{"formula": "V₂OCl₄", "sg": "C2/m, no. 12", "xc": "HSE06+D3", "ΔEf [eV atom⁻¹]": -1.9}
{"formula": "LaFe2Si2", "sg": "I4/mmm", "case": "(116) surface, no spin", "xc": "DFT (PBEsol)", "work function Φ [eV]": 3.8}
{"formula": "BiMo₂O₇(O₃)", "sg": "P2₁/m, no. 11", "xc": "r2SCAN+rVV10", "V/N [Å³ per atom]": 14, "experiment": "volume 14.95 Å³/atom (diffraction)"}
{"formula": "Sr₂Ge₃", "sg": "P4₁2₁2, no. 92", "xc": "r2SCAN meta-GGA", "magnetic moment per atom [μ_B/atom]": 0.0}
{"formula": "Cr₂VO₅", "sg": "P1̄, no. 2", "xc": "r2SCAN+U", "maximum local moment m_max [μ_B]": 2.42, "spontaneous magnetization [T]": 0.00, "energetic preference for ferromagnetism over the lowest-lying alternative ordering [meV per magnetic atom]": -25}
{"formula": "PdHf2O6", "sg": "R-3m", "xc": "r2SCAN meta-GGA", "magnetic moment per atom [μ_B/atom]": 0.0}
{"formula": "AuInMoS4", "sg": "P21/c", "xc": "r2SCAN+rVV10", "V/N [Å³ per atom]": 22}
{"formula": "MnBi", "sg": "P4/mmm, no. 123", "xc": "r2SCAN with spin-orbit coupling, self-consistent", "self-consistent r2SCAN magnetocrystalline anisotropy constant K [MJ/m³]": 10.34, "E_MCA per magnetic atom (self-consistent r2SCAN+SOC) [meV]": 2.995}
{"formula": "CuCrS2", "sg": "P63mc", "xc": "HSE06 hybrid DFT", "magnetic moment per atom [μ_B/atom]": 0.0}
{"formula": "PtAgC", "sg": "P1̄, no. 2", "xc": "r2SCAN meta-GGA", "ΔEf [eV atom⁻¹]": 0.0}
{"formula": "CrMn₄C₃", "sg": "Cmcm, no. 63", "xc": "DFT (PBEsol)", "shear modulus G [GPa]": 134, "Young's modulus of elasticity [GPa]": 332}
{"formula": "In₂S₃", "sg": "R3̄, no. 148", "xc": "r2SCAN meta-GGA", "crystallographic density Dx [g/cm3]": 4.69, "atomization energy per atom [eV atom⁻¹]": 3.44, "experiment": "In2S3 (I41/amd): cohesive energy 3.45 eV per atom (heats of formation); In2S3 (β, I41/amd): density 4.63 g/cm³ (300 K)"}
{"formula": "B₄CN₄", "sg": "P3m1, no. 156", "xc": "r2SCAN+rVV10", "bulk modulus K [GPa]": 396}
{"formula": "TmFePt4", "sg": "F-43m", "xc": "r2SCAN meta-GGA", "remark": "4f moments left out", "maximum local moment m_max [μ_B]": 3.47, "spontaneous magnetization [T]": 0.00, "absolute spin polarisation at the Fermi level [%]": 0.00}
{"formula": "Zn₃InN₃", "sg": "Pmn2₁, no. 31", "xc": "r2SCAN meta-GGA", "crystallographic density Dx [g/cm3]": 6.55, "energy above the lowest-energy combination of other phases [meV/atom]": 57, "atomization energy per atom [eV atom⁻¹]": 3.02, "total density of states (TDOS) at EF [per eV per atom]": 0.01}
{"formula": "LiYO₂", "sg": "Pnma, no. 62", "xc": "r2SCAN meta-GGA", "crystallographic density Dx [g/cm3]": 4.29, "atomization energy per atom [eV atom⁻¹]": 6.02, "experiment": "LiYO2 (phase not stated): density 4.12 g/cm³"}
{"formula": "CaBr2F8", "sg": "I422", "xc": "diffusion Monte Carlo on cohesion (with LDA's fixed nodes)", "diffusion Monte Carlo cohesive energy [eV atom⁻¹]": 2.67}
{"formula": "LiScO₂", "sg": "R3̄m, no. 166", "case": "(0001) facet", "xc": "r2SCAN meta-GGA", "E_surf [J/m²]": 0.9}
{"formula": "Ca₃ScAlSb₄", "sg": "P4̄m2, no. 115", "xc": "r2SCAN meta-GGA", "ΔEf [eV atom⁻¹]": -0.7}
{"formula": "Mn₂PdGa", "sg": "P4/nmm, no. 129", "xc": "r2SCAN meta-GGA", "crystallographic density Dx [g/cm3]": 8.18, "energy above the lowest-energy combination of other phases [meV/atom]": -2, "total density of states (TDOS) at EF [per eV per atom]": 0.34}
{"formula": "MgHf₃Mo", "sg": "P4/nmm, no. 129", "xc": "r2SCAN meta-GGA", "crystallographic density Dx [g/cm3]": 10.43, "energy above the lowest-energy combination of other phases [meV/atom]": 66, "atomization energy per atom [eV atom⁻¹]": 5.27, "total density of states (TDOS) at EF [per eV per atom]": 0.79}
{"formula": "YPd₃Se₄", "sg": "Pm3̄n, no. 223", "xc": "r2SCAN+rVV10", "magnetic moment per atom [μ_B/atom]": 0.0}
{"formula": "K₂LiMnH₆", "sg": "Fm3̄m, no. 225", "xc": "r2SCAN meta-GGA", "crystallographic density Dx [g/cm3]": 1.98, "energy above the lowest-energy combination of other phases [meV/atom]": 47, "atomization energy per atom [eV atom⁻¹]": 2.30, "total density of states (TDOS) at EF [per eV per atom]": 0.13}
{"formula": "Rb₅Zr₄F₂₁", "sg": "P2₁, no. 4", "xc": "r2SCAN+rVV10", "V/N [Å³ per atom]": 16, "experiment": "volume 16.77 Å³/atom (diffraction)"}